According to LDA, SiGe4C (space group P3m1) (+0.75% strain applied along the [1-100] axis) has an electronic DOS in a window of about ±0.2 eV centered on the Fermi energy of 0.073 states/eV per atom, an E_strained − E_unstrained of 0.443 meV per atom and a uniaxial stress (tension positive) of 1.074 GPa.
At the MACE-MPA-0 (machine-learned potential) level, FeAuF6 (space group R-3) (+1.6% (10-10) biaxial strain, out-of-plane dimension fixed) shows an E_strained − E_unstrained of -4.392 meV per atom and a mean in-plane stress σ∥ (positive = tensile) of 0.850 GPa.
According to r²SCAN, tetragonal PbWO4 (initial space group I41/a) has a computed VBM–CBM gap of 3.66 eV. Experiment gives it a band gap of 3.9 eV (scheelite).
At the HSE level, B20 RuGe (space group P213) (-1% uniaxial strain along [110]) shows a computed minimum direct band gap of 0.715 eV. Experimentally, unstrained RuGe (B20 cubic, P213) has a band gap of 0.15 eV (ceramic, electrical resistivity).
According to MS-PBEl, TaAu (space group Pmmn) has a computed VBM–CBM gap of 0.00 eV.
According to GGA-PBEsol, Ru2B3 (space group P63/mmc) has a volume of 9.2 A^3/atom. Experimentally, Ru2B3 (P63/mmc) has a volume of 9.36 Å³/atom (diffraction).
According to HSE, RbAuH2I4 (space group I222) (lattice fixed to that of RbAgH2I4) has a computed minimum direct band gap of 3.271 eV.
At the r²SCAN level, TiVNi (space group I4mm) shows a crystal density of 6.543 g/cm^3, a mean NN distance of 2.563 Å, a lattice parameter along the a axis of 2.695 Å, a c-axis length of 11.01 Å and an average V-site bond length (14 nearest neighbors) of 2.801 Å.
According to HSE, OsPdSb (space group F-43m) has a bulk modulus K of 185 GPa.
At the MACE-MPA-0 (machine-learned potential) level, Ru2Ga3 (space group I4/mmm) (remark: without LO-TO splitting) shows a top zone-centre optical mode of 212 cm⁻¹.
At the HSE level, ordered Ge0.25Si0.75 (space group P-4m2) (ε = +2.4% along [100], all other strain components zero) shows a computed minimum direct band gap of 1.004 eV.
At the PET-OMAD-S (machine-learned potential) level, Nb4Au (space group Fmmm) shows a Voigt–Reuss–Hill shear modulus of 37.98 GPa, an E_VRH of 105.6 GPa, a νH of 0.391, a speed of sound (longitudinal, polycrystalline) of 4.408 km/s, a polycrystalline transverse sound velocity of 1.868 km/s and a Debye temperature from elastic constants of 242.9 K.
At the SCAN level, antiperovskite Sr3SnO (space group Pm-3m) (-0.8% strain applied along the [001] axis) shows an E_strained − E_unstrained of 0.850 meV per atom and a uniaxial stress (tension positive) of -0.861 GPa.
According to SevenNet-0 (machine-learned potential), Be2Zn3SSe4 (space group R3m) has a minimum optical phonon frequency ω_min at the Γ point (imaginary modes negative) of 43.14 cm⁻¹.
According to optB88-vdW, ordered Hf0.5Ti0.5Ge (space group P2/m) has an electronic DOS in a window of about ±0.2 eV centered on the Fermi energy of 0.462 states/eV per atom and a mean magnitude of the group velocity on the Fermi surface of 3.640 10⁵ m/s.
According to r2SCAN+D3(BJ), GaSnSe3 (space group P-31m) (-0.75% biaxial strain in the (0001) plane) has an E_strained − E_unstrained of 1.307 meV per atom and a mean in-plane stress σ∥ (positive = tensile) of -1.108 GPa.
According to GGA-PBEsol, ordered MgSe0.25Te0.75 (space group P-4m2) has a ΔHf of -0.91 eV per atom.
According to SevenNet-0 (machine-learned potential), Sr3Ca3Pt3AgAu2 (space group C2) has a ΔHf of -0.74 eV per atom.
At the PET-OMat-S (machine-learned potential) level, CsIrS2 (space group R3m) shows a ΔHf of -0.63 eV per atom.
According to r²SCAN, Ta2NbMo5 (space group C2/m) has a crystal density of 11.82 g/cm^3, a mean NN distance of 2.762 Å, a lattice parameter along the a axis of 6.409 Å, a lattice parameter b of 8.997 Å, a c-axis length of 5.559 Å and a conventional unit-cell parameter β of 125.0 degrees.
At the rVV10 level, Zn2MnI6 (space group P-31m) shows a ΔHf of -0.78 eV per atom.
At the r²SCAN level, Li2HgSnSSe3 (space group Cm) shows a computed VBM–CBM gap of 1.34 eV.
According to HISS, Sc2CoIn (space group P4/mmm) (-1% biaxial strain in the (100) plane) has a volume of 19.4 A^3/atom.
At the r2SCAN+rVV10 level, PbHgS2 (space group Pmc21) shows a ΔHf of -0.38 eV per atom.
According to PET-MAD-S 1.6 (machine-learned potential), Sr3SbBr3 (space group Pm-3m) has a speed of sound (longitudinal, polycrystalline) of 3.812 km/s, a polycrystalline transverse sound velocity of 2.295 km/s and a Debye temperature from elastic constants of 225.3 K.
According to HSE, Mg2LaTaO6 (space group R-3) has a computed minimum direct band gap of 5.973 eV.
According to optB88-vdW, TiNi2Pb (space group Fm-3m) has a minimum optical phonon frequency ω_min at the Γ point (imaginary modes negative) of 105.7 cm⁻¹.
According to GGA-PBEsol, Zn3BeN2O (space group P4/mmm) (remark: without LO-TO splitting) has a top zone-centre optical mode of 1235 cm⁻¹.
At the HSE level, In4GaAsBi4 (space group Imm2) shows a computed VBM–CBM gap of 0.00 eV.
According to r²SCAN, BaPtPb3 (space group I4mm) has a crystal density of 10.54 g/cm^3, a mean NN distance of 2.940 Å, a lattice parameter along the a axis of 5.094 Å, a c-axis length of 11.58 Å and an average distance from the Pb site to its first coordination shell of 3.042 Å.
At the r²SCAN level, TiAl2Si2 (space group P-3m1) (lattice fixed to that of ScAl2Si2) shows an electronic DOS in a window of about ±0.2 eV centered on the Fermi energy of 0.491 states/eV per atom, an intraband plasma frequency ωp (isotropic average) of 2.463 eV, an in-plane Drude plasma frequency of 2.734 eV, a ħω_p,c of 1.800 eV, a ρ × λ (directional average) of 28.45 10⁻¹⁶ Ω m² and an in-plane ρλ product of 24.37 10⁻¹⁶ Ω m².
According to vdW-DF2, MgLiVO4 (space group Cmcm) (at 5 gigapascals) has a volume of 10.8 A^3/atom. Measurements on MgLiVO4 (Cmcm) at ambient pressure find a volume of 10.80 Å³/atom (293 K, diffraction).